We ran MACE-MPA-0 (machine-learned potential) on Pd3NiGe2Si2 (space group Pm) and found that its average volume per atom is 14.9 Å^3/atom.
When barium aluminum tin oxide (BaAl2SnO6) (space group No. 155) (2.5 GPa) is calculated with MACE-MPA-0 (machine-learned potential), the average volume per atom is 11.4 Å^3/atom.
When WS2 (R3m) is measured, the volume is 17.74 Å³/atom (diffraction). When WS2 (space group Fd-3m) is calculated with PET-MAD-S 1.6 (machine-learned potential), the average volume per atom is 17.8 Å^3/atom.
We ran PET-OMat-S (machine-learned potential) on ordered Cd0.5Hg0.5Se (space group No. 156) (+1.5% axial strain in the [1-100] direction) and found that its average volume per atom is 30.5 Å^3/atom.
When Zr5CAs4 (space group No. 166) (6 GPa) is calculated with PET-OMat-S (machine-learned potential), the average volume per atom is 18.1 Å^3/atom.
When MgZn3O4 (space group P3m1) (-3.6% biaxial strain in the (0001) plane) is calculated with rigid-ion Morse (force field), the average volume per atom is 11.4 Å^3/atom.
We ran DFT (LDA) on Ga2Au2Se3Te (space group No. 156) and found that its average volume per atom is 25.7 Å^3/atom.
We ran DFT-PBEsol on CoAuAg2 intermetallic (space group No. 25) ((010)-layered antiferromagnetic order) and found that its average volume per atom is 15.3 Å^3/atom.
We ran DFT-r2SCAN on ordered Ga0.5Al0.5As (space group No. 156) and found that its average volume per atom is 22.8 Å^3/atom.
When WNbS2Se2 (space group No. 187) is calculated with PBE+D3(BJ), the average volume per atom is 19.1 Å^3/atom.
We ran DFT-PBEsol on La3Sb5O12 (space group No. 217) and found that its average volume per atom is 17.1 Å^3/atom.
When ordered Rb0.6Na0.4Br (space group No. 139) is calculated with DFT-PBE, the average volume per atom is 37.7 Å^3/atom.
When CuScOSe (space group No. 25) is calculated with DFT-r2SCAN, the average volume per atom is 16.1 Å^3/atom.
When ordered W0.5Mo0.5O3 (space group No. 139) (+0.75% equibiaxial strain in (100)) is calculated with DFT-PBEsol, the average volume per atom is 13.8 Å^3/atom.
We ran MS2 on ordered Ga0.2In0.8As (space group No. 44) (0.5 GPa) and found that its average volume per atom is 26.9 Å^3/atom.
We ran DFT-PBE on GaIn2AsSb2 (space group No. 44) and found that its average volume per atom is 31.9 Å^3/atom.
When Sn2ZrTiO6 (space group Amm2) is calculated with DFT-r2SCAN, the average volume per atom is 13.8 Å^3/atom.
When lanthanum chromium antimonide (LaCrSb3) (space group No. 57) is calculated with SevenNet-l3i5 (machine-learned potential), the average volume per atom is 25.9 Å^3/atom.
We ran PBEsol+D3(BJ) on sodium arsenide (NaAs) (space group No. 19) and found that its average volume per atom is 22.2 Å^3/atom.
When ordered Sb2Se0.5Te2.5 (space group No. 1) (+3% equibiaxial strain in (100)) is calculated with PET-OMat-S+D3(BJ) (machine-learned potential), the average volume per atom is 32.1 Å^3/atom.
We ran DFT-PBE on Hf2CSi (space group R-3m) and found that its average volume per atom is 15.6 Å^3/atom.
We ran r²SCAN+D3(BJ) on SnCd2SiO6 (space group No. 146) and found that its average volume per atom is 11.5 Å^3/atom.
When ordered CdTe0.75Se0.25 (space group No. 215) (-1% equibiaxial strain in (111)) is calculated with bond-order (force field), the average volume per atom is 31.9 Å^3/atom.
When potassium titanium molybdenum oxide (K2TiMoO6) (space group No. 123) (10 GPa) is calculated with DFT-PBEsol, the average volume per atom is 11.3 Å^3/atom.